Computed values

Calculations on the (001) surface of Ge (P43212) (9.0 Å film, hydrogen-capped) with HSE06 yield a computed direct band gap of 1.939 eV.
Calculations on a 2D sheet of Bi₃SbSe₃Te₃ (Pm) (1 layer) with PBE0@PBE yield a computed direct band gap of 2.400 eV.
With PBEsol, we obtain for the (112̄0) surface plane of YNaOS (P3m1) (8.5 Å film) a computed direct band gap of 2.996 eV.
With HSE06@PBE, we obtain for the (001) surface plane of B1 MgS (10.4 Å film) a computed direct band gap of 4.387 eV.
With PBEsol, we obtain for the (110) surface of double perovskite LiBa2ReO6 (Fm-3m) (8.6 Å film) a computed direct band gap of 1.665 eV.
With PW91, we obtain for alpha-CdSO₄ a computed direct band gap of 3.259 eV.
Calculations on a 2D sheet of Al₂InGaTeSe₃ (Cm) (4 layers) with LDA yield a computed direct band gap of 0.928 eV.
Calculations on a 2D sheet of WSeTe (P6₃mc) (3 layers) with r²SCAN+rVV10 (remark: doubtful: the gap is so narrow that the bands may be crossed or inverted) yield a computed direct band gap of 0.068 eV.
Calculations on the (010) surface plane of Sr₃P₄ (Fdd2) (4.3 Å film) with HSE06 yield a computed direct band gap of 2.001 eV.
With HSE06, we obtain for the (010) surface plane of CuGaSSe (Cc) (3.8 Å film) a computed direct band gap of 3.147 eV. Experiment gives bulk CuGaSSe (I-42d) a band gap of 2.08 eV (experimental value quoted from Samanta).
With PBEsol, we obtain for Zn5SeTe4 (I-4) a computed direct band gap of 1.195 eV.
With r2SCAN, we obtain for Cs₂PtC₂ (P3̄m1) a computed direct band gap of 1.361 eV.
Calculations on the (112̄0) surface plane of GeSi₂C₂Sn (P3m1) (5.2 Å film) with PBE (remark: doubtful: the gap is so narrow that the bands may be crossed or inverted) yield a computed direct band gap of 0.091 eV.
With HSE06+D3(BJ), we obtain for the (112̄0) surface plane of Al₃PAsSb (P3m1) (4.1 Å film) a computed direct band gap of 2.647 eV.
Calculations on the (100) surface plane of alpha-cristobalite SiO₂ (P4₁2₁2) (7.6 Å film) with PBEsol yield a computed direct band gap of 5.625 eV. Experiment gives bulk SiO2 (P42/mnm) an optical gap of 8.75 eV (single crystal, 290 K, optical absorption threshold).
With HSE06@PBE, we obtain for a (001) film of NaCl (about 14 Å thick, with Li for the outermost Na) a computed direct band gap of 6.383 eV.
Calculations on the (010) surface plane of ordered GeS₀.₂Te₀.₈ (Cm) (4.1 Å film) with HSE06@PBE (remark: doubtful) yield a computed direct band gap of 0.909 eV.
Calculations on the (112̄0) surface plane of ordered HgS₀.₅Te₀.₅ (R3m) (8.8 Å film) with PBE yield a computed direct band gap of 0.713 eV.
With PBE, we obtain for the (100) surface plane of GaAlS₃ (C2/m) (22.7 Å film) a computed direct band gap of 1.442 eV.
Calculations on the (100) surface plane of Mg₂SnSiN₄ (I4̄) (11.8 Å film) with HSE06 yield a computed direct band gap of 0.582 eV.
With PBE, we obtain for the (010) surface of SiGe (Imm2) (5.9 Å film, hydrogen-capped) a computed direct band gap of 1.566 eV.
Calculations on the (110) surface plane of C (Fd3̄m) (15.1 Å film, hydrogen-capped) with PBEsol yield a computed direct band gap of 2.022 eV. Experimentally, bulk C (diamond, Fd-3m) has a smallest direct gap of 7.3 eV (298 K).
Calculations on the (112̄0) surface plane of InGaSbAs (P3m1) (4.3 Å film) with LDA yield a computed direct band gap of 1.388 eV.
Calculations on Cs₂GeF₆ (Fm3̄m) with PBE0@PBE yield a computed direct band gap of 9.090 eV.